Simulation summary

Calculations on B2CoNi(100) [No. 31] (thickness t = 4.5 Å) with PET-OMat-S (machine-learned potential) yield a specific surface energy of 2.70 J m⁻².
Calculations on As substituting for Sn in alpha-Sn [Fd-3m] (1 in 32) with PET-OMat-S (machine-learned potential) yield an energy of substitution of 0.22 eV.
Calculations on InLi2O4Sc(100) [No. 119] (thickness t = 4.2 Å) with DFT (r2SCAN) yield a specific surface energy of 0.93 J m⁻².
Calculations on CoTa2(101) [No. 140] (thickness t = 5.7 Å) with DFT (PBEsol) yield a calculated electronic band gap of 0.00 eV. In experiments on bulk CoTa2 (C16, I4/mcm), the band gap is 0 eV (a metal, no gap).
With DFT (r2SCAN), we obtain for wolframite-type magnesium tungstate [No. 13] a calculated electronic band gap of 3.72 eV. As measured, MgWO4 (P2/c) has a band gap of 4.06 eV (wolframite, monoclinic).
Calculations on As3Br3Sb4 [No. 2] with r2SCAN+D4 yield a N(E) within ~0.4 eV of EF of 0.167 states/eV per atom.
Calculations on Ga3InN4 [No. 8] with HSE06@PBE yield a calculated minimum direct energy gap of 1.949 eV. Experiment gives In0.25Ga0.75N (alloy, wurtzite, P63mc) a band gap of 2.71 eV (film, spectroscopic ellipsometry).
Calculations on B2NP(11-20) [No. 160] (thickness t = 8.6 Å) with DFT (PBEsol) yield an electron affinity χ of 4.69 eV.
With PBE0@PBE, we obtain for NaNbO3 [R3c] a calculated largest energy gap near the Fermi level of 5.326 eV and a calculated occupied-unoccupied gap of 5.326 eV. In the lab, NaNbO3 (Pbcm) shows a band gap of 3.78 eV (295 K, spectroscopic ellipsometry).
Calculations on a Zn substitutional on Si in fluorite-type cobalt disilicide [No. 225] (1 out of 16) with DFT (LDA) yield a N(E) within ~0.4 eV of EF of 0.430 states/eV per atom.
Calculations on Fe2CoAu [Pmmm] with DFT (LDA) (remark: doubtful: it includes the strain energy of another functional's geometry) yield a formation energy per atom of 0.19 eV/atom.
With DFT (PBEsol), we obtain for the (010) surface of Cu2InAlO4 [C2/m] (4.6 Å film) an electron affinity χ of 4.27 eV.
With PW91, we obtain for a (001)-cut slab of PtZn (roughly 7 angstroms thick) (remark: doubtful) a N(E) within ~0.2 eV of EF of 0.366 states/eV per atom.
Calculations on L12 MnPt3(111) (thickness t = 9.1 Å) with RPBE yield a work function φ of 5.00 eV.
Calculations on NiPdSi2(100) [No. 31] (thickness t = 10.2 Å) with MACE-MPA-0 (machine-learned potential) yield a specific surface energy of 1.54 J m⁻².
Calculations on InN2Sc [No. 166] with B3LYP yield a calculated minimum direct energy gap of 2.801 eV.
Calculations on gold(311) (thickness t = 3.7 Å) with DFT (PBE) yield a calculated electronic band gap of 0.00 eV. As measured, bulk Au (Fm-3m) has a band gap of 0 eV (a metal, no gap).
With vdW-DF, we obtain for Mg3O8Si2Zn [No. 164] a harmonic average of the effective mass of holes over crystal directions of 3.485 m0.
Calculations on GeHfSi3Ti(100) [No. 5] (thickness t = 8.6 Å) with DFT (LDA) yield an average nearest-neighbour interatomic distance of 2.518 angstrom, a vertical distance between the film's topmost and bottommost nuclei of 6.670 angstrom and a smallest interatomic separation of 2.419 angstrom.
With DFT (LDA), we obtain for Ge2N4Si(010) [No. 11] (thickness t = 4.6 Å) (remark: doubtful: it includes the strain energy of another functional's geometry) a specific surface energy of 2.67 J m⁻².
With DFT (PBEsol), we obtain for a sheet of TiSSe (remark: doubtful) a work function φ of 5.44 eV.
Calculations on a P substitutional on Se in Ge3SSeTe [No. 8] (1 out of 4) with DFT (PBE) yield an energy of substitution of 0.90 eV.
Calculations on AgHf2(100) [No. 139] (thickness t = 4.8 Å) with DFT (PBE) yield an average nearest-neighbour interatomic distance of 2.908 angstrom, a vertical distance between the film's topmost and bottommost nuclei of 3.614 angstrom and a smallest interatomic separation of 2.811 angstrom.
With DFT (LDA), we obtain for a Zn substitutional on Cu in copper indium oxide [No. 12] (+0.75% biaxial strain in the (11-20) plane, 1/9 doping) a calculated largest energy gap near the Fermi level of 0.254 eV and a calculated occupied-unoccupied gap of 0.000 eV.